| Compound | Space group | System | Method | Remark | Result | experimental value |
|---|---|---|---|---|---|---|
| wurtzite InSb | - | - | PET-OMat-S (machine-learned potential) | - | Hill shear modulus 19.27 GPa; Hill-averaged Young's modulus 49.82 GPa; C11 67.19 GPa; C12 30.49 GPa; C13 20.94 GPa; C33 81.00 GPa | InSb (F-43m): shear modulus = 22.1 GPa (isotropic average of measured elastic constants); InSb (zincblende, F-43m): Young's modulus = 61.9 GPa (isotropic polycrystal average) |
| Ga5AlAs6 | R3, No. 146 | - | GFN1-xTB (tight binding) | - | volume 23.6 A^3/atom | - |
| MnTe | R-3m, No. 166 | - | PET-OMat-S (machine-learned potential) | - | volume 23.9 A^3/atom | MnTe (P63/mmc): volume = 25.20 Å³/atom (diffraction) |
| CaSrHf2O6 | Amm2 | - | DFT-PBE | - | E_f -3.41 eV per atom | - |
| MgCdSn2O6 | R3, No. 146 | - | SevenNet-l3i5 (machine-learned potential) | - | E_f -1.75 eV per atom | - |
| hexagonal perovskite RbNiCl3 | - | +2% uniaxial strain along [0001], other dimensions held | DFT (r2SCAN) | - | theoretical band gap Eg 2.19 eV | - |
| 1T-HfSe2 | - | - | HSE03 | - | theoretical smallest valence-to-conduction band gap at the same k-point 1.976 eV | smallest direct gap = 2.02 eV (1T, reflectivity) |
| PdPt3 | R-3m, No. 166 | - | DFT-PBEsol | - | volume 14.9 A^3/atom | - |
| gamma-TaNO | - | +1.6% uniaxial strain along [001] | DFT-PBEsol | doubtful | CBM effective mass 1.11 m_e | - |
| YPt2 | Fd-3m | - | DFT-PBEsol | - | volume 18.2 A^3/atom | volume = 18.12 Å³/atom (diffraction) |
| TaNbP2 | R-3m, No. 166 | - | PET-OMAD-S (machine-learned potential) | without LO-TO splitting | highest phonon wavenumber at q = 0 (without LO–TO splitting) 383 cm⁻¹ | - |
| KLiTa2O6 | R3, No. 146 | - | DFT-PBEsol | - | CBM effective mass 0.91 m_e | - |
| WMoSe2Te2 | P-6m2, No. 187 | - | rev-vdW-DF2 | - | E_f -0.37 eV per atom | - |
| BaCaNb2O6 | Fm-3m | on the lattice of BaSrNb2O6 | DFT (r2SCAN) | - | polycrystalline Poisson's ratio ν (Hill average) 0.295; polycrystalline longitudinal sound velocity 7.158 km/s; transverse wave speed cT in a polycrystalline solid 3.857 km/s; Debye temperature from elastic wave velocities 538.5 K | - |
| BN | Fmm2, No. 42 | -1% uniaxial strain along [010] | r²SCAN+rVV10 | - | lowest ω_opt(Γ) (< 0 if imaginary) 763.0 cm⁻¹ | - |
| SnBi2Te4 | Fmmm | - | DFT-PBE | - | ρ 6.932 g/cc; average nearest-neighbor distance 3.140 Å | SnBi2Te4 (trigonal, R-3m): density = 7.49 g/cm³ (calculated from lattice parameters) |
| ScCd2NbO6 | P4/mmm, No. 123 | on the lattice of ScCd2VO6 | PW91 | - | theoretical band gap Eg 0.00 eV | - |
| Ag2Cu3NiSn2 | R3m | at 4.5 GPa | MACE-MPA-0 (machine-learned potential) | - | volume 15.3 A^3/atom | - |
| LiS | P63/mmc | - | DFT-PBEsol | doubtful | ε∞ (isotropic average) 5.880; n∞ (orientational average) 2.425 | - |
| cristobalite-type BAsO4 | - | +0.75% biaxial strain in the (110) plane | PET-OMat-S (machine-learned potential) | - | elastic strain energy 0.511 meV per atom; ⟨σ∥⟩ (tension positive) 0.899 GPa | - |
| In3NPAs | Imm2, No. 44 | - | PBEsol+D3(BJ) | - | bulk elastic modulus 81 GPa | - |
| VO2(R) | - | +1% biaxial strain in the (001) plane | DFT (r2SCAN) | doubtful | volume 9.8 A^3/atom | unstrained VO2 (P42/mnm): volume = 9.77 Å³/atom (diffraction) |
| GeSiO4 | Cmmm, No. 65 | +2% uniaxial strain along [010] | DFT-PBE | without LO-TO splitting | highest phonon wavenumber at q = 0 (without LO–TO splitting) 825 cm⁻¹ | - |
| Pb2TiRuO6 | P4/mmm, No. 123 | - | DFT-PBE | doubtful: it includes the strain energy of another functional's geometry | E_f -1.64 eV per atom | - |